Simulation summary

According to GW (G0W0@r2SCAN), orthorhombic VMg2N3 (Cmc2_1, No. 36) (start: r²SCAN) has a calculated band gap of 3.30 eV.
At the HSE06 level, rhombohedral MnLi2TeSe (R3m, No. 160) shows a calculated least direct gap of 2.79 eV.
At the r2SCAN level, Sr3GeO (Pnma) shows a volume of 25.8 Å³/atom. In experiments on Sr3GeO (Pnma), the volume is 25.73 Å³/atom (diffraction).
According to r2SCAN+rVV10, CoNiSn (P63/mmc) has a net moment of 0.00 μB/atom.
According to HSE06, trigonal CeH2P2O6 (P-3m1, No. 164) has a calculated band gap of 3.24 eV.
According to PBE0, α-Fe2O3 (R-3c) has a volume of 10.0 Å³/atom. Measurements on it find a volume of 10.06 Å³/atom (diffraction).
At the r2SCAN+U level, monoclinic vanadium(IV) oxide (P2_1/c, No. 14) shows a calculated least direct gap of 0.72 eV.
At the r2SCAN+rVV10 level, monoclinic LaNa3Sb2 (P2_1/m, No. 11) shows an energy of formation of -0.83 eV/atom.
According to r2SCAN, tetragonal NiBa3S5 (I4/mcm, No. 140) has an energy of formation of -1.62 eV/atom.
According to r2SCAN+rVV10, monoclinic sodium cobalt orthosilicate has a density of 3.30 g/cm³, an energy above competing phases of 32 meV/atom and a cohesive energy of 5.15 eV/atom.
According to PBE, monoclinic CrPtCs4Se4 (P2_1, No. 4) has an energy of formation of -0.83 eV/atom.
At the r2SCAN level, tetragonal HgPt5As (P4/mmm, No. 123) shows a calculated band gap of 0.00 eV.
According to HSE06, BaY2NiO5 (Immm) has a calculated band gap of 3.62 eV. When it is measured, the band gap is 2.3 eV (photoemission and inverse photoemission).
According to r2SCAN+rVV10, tetragonal ReClF3 (P4/nmm, No. 129) has an energy of formation of -1.80 eV/atom.
At the r2SCAN+U level, triclinic V3MgO6 (P1, No. 1) shows a density of 4.53 g/cm³ and an energy above competing phases of 27 meV/atom.
At the rev-vdW-DF2 level, MgSn2P2 (R-3m) shows an energy of formation of -0.24 eV/atom.